Formula; Symmetry; Case; Functional; Computed band gap [eV]; measured
monoclinic N3Na3W; Cc; (010) in-plane biaxial strain of +1%; PBE0@PBE; 3.49; -
trigonal MoPtSe2Te2; P3m1; -; HSEsol; 0.00; -
Ga4PAs3; Amm2; +3% biaxial strain in the (001) plane; PBE0@PBE; 1.74; Ga4PAs3 (alloy, F-43m): band gap = 1.72 eV (film, photoluminescence)
Zr2GeSiO8; I-4; -; HSE06@PBE; 6.20; -